DFT results

formula & symmetry & case & method & remark & volume [Å³ per atom] & experiment \\
\hline
NbTe2Br2 & P-1 & - & PET-OMat-S+D3(BJ) (machine-learned potential) & - & 28.3 & - \\
Rb2AuH5 & I4mm & +3.6% biaxial strain in the (001) plane & HISS+SOC & - & 20.7 & - \\
Ca$_{3}$In$_{6}$BiSb$_{2}$ & C2/m, No. 12 & - & DFT (PBEsol) & - & 26.2 & - \\
Ag$_{2}$CdSiTe$_{4}$ & I$\bar{4}$2m, No. 121 & - & SCAN+rVV10 & - & 30.6 & - \\
SrYAgSe$_{3}$ & Cmcm, No. 63 & - & DFT (r2SCAN) & - & 25.8 & - \\
SiGe & P-3m1 & +0.75% biaxial strain in the (0001) plane & Tersoff (force field) & - & 21.5 & - \\
TaNi$_{2}$Cu & I$\bar{4}$m2, No. 119 & - & EAM (force field) & - & 12.1 & - \\
tetragonal Zn₄SSeTe₂ & P4̄2m & - & PBEsol+D3 & - & 24.1 & - \\
Ti$_{2}$Pt$_{2}$Ni$_{2}$InAl & P$\bar{4}$m2, No. 115 & - & MACE-MPA-0 (machine-learned potential) & - & 14.9 & - \\
VF$_{5}$ & P4/n, No. 85 & - & rVV10 & doubtful: two programs disagree under rVV10 & 13.7 & VF5 (Pnma): volume = 14.16 Å³/atom (diffraction) \\
Mg$_{2}$Hg$_{4}$Se$_{5}$S & Cm, No. 8 & - & DFT (PBEsol) & doubtful: it relaxed to a cell whose proportions differ from the given one's by over 8% & 27.2 & - \\
Ba$_{4}$N$_{2}$HI & R$\bar{3}$m, No. 166 & - & hybrid DFT (HSE06) & - & 27.8 & - \\
orthorhombic AgAlO$_{2}$ & - & +4.5% uniaxial deformation along [001] & DFT (PBEsol) & - & 12.7 & unstrained AgAlO2 (Pna21): volume = 12.73 Å³/atom (diffraction) \\
V$_{2}$Cr$_{3}$ & I4/mmm, No. 139 & (110) in-plane biaxial strain of +1% & DFT (PBEsol) & - & 11.9 & - \\
Hf2Nb2CN3 & P4mm & - & PET-OMAD-S (machine-learned potential) & - & 11.1 & - \\
Zr5V & C2/m & - & MACE-MPA-0 (machine-learned potential) & - & 21.8 & - \\
Ti$_{3}$Ag$_{5}$ & Amm2, No. 38 & - & DFT (r2SCAN) & - & 17.1 & - \\
LiMgTeI & P3m1 & - & mBEEF & - & 30.8 & - \\
LuCo$_{2}$Ge$_{2}$ & I4/mmm, No. 139 & - & DFT (r2SCAN) & - & 15.0 & - \\
tetragonal perovskite SrHfO$_{3}$ & - & (100) in-plane biaxial strain of +1.5% & PET-OMat-S (machine-learned potential) & - & 14.2 & - \\
Ti2TaCu6 & P6/mmm & - & PET-MAD-S 1.6 (machine-learned potential) & - & 13.3 & - \\
SnGe$_{2}$ & P$\bar{3}$m1, No. 164 & (0001) in-plane biaxial strain of -1% & GFN1-xTB (tight binding) & - & 26.7 & - \\
YV2Ga2 & I4/mmm & at 10 GPa & DFT-LDA & - & 15.4 & - \\
Fe$_{3}$GaAl$_{2}$ & P4/mmm, No. 123 & - & hybrid DFT (HSE06) & doubtful: it relaxed to a cell whose proportions differ from the given one's by over 8% & 13.6 & - \\
MnFe$_{2}$Co$_{3}$ & P4/mmm, No. 123 & (110) in-plane biaxial strain of +1.2% & HISS & - & 12.4 & - \\
MgB2Se2S2 & Cm & - & DFT (r2SCAN) & - & 19.1 & - \\
downeyite (SeO$_{2}$) & - & (001) in-plane biaxial strain of -1% & rVV10 & - & 14.9 & unstrained SeO2 (P42/mbc): volume = 14.65 Å³/atom (173 K, diffraction) \\
SnPtS$_{2}$Te$_{2}$ & P2/m, No. 10 & - & HSE06+D3(BJ) & - & 23.8 & - \\
InAl3Sb4 & Cm & - & GAM & - & 32.6 & - \\
BaSrAuSb & F$\bar{4}$3m, No. 216 & - & rSCAN & - & 33.2 & - \\
CoSb2-type IrN$_{2}$ & - & +1.5% uniaxial deformation along [100] & DFT (r2SCAN) & - & 9.2 & - \\
Ga$_{6}$NP$_{4}$As & R3, No. 146 & - & GAM & - & 19.8 & - \\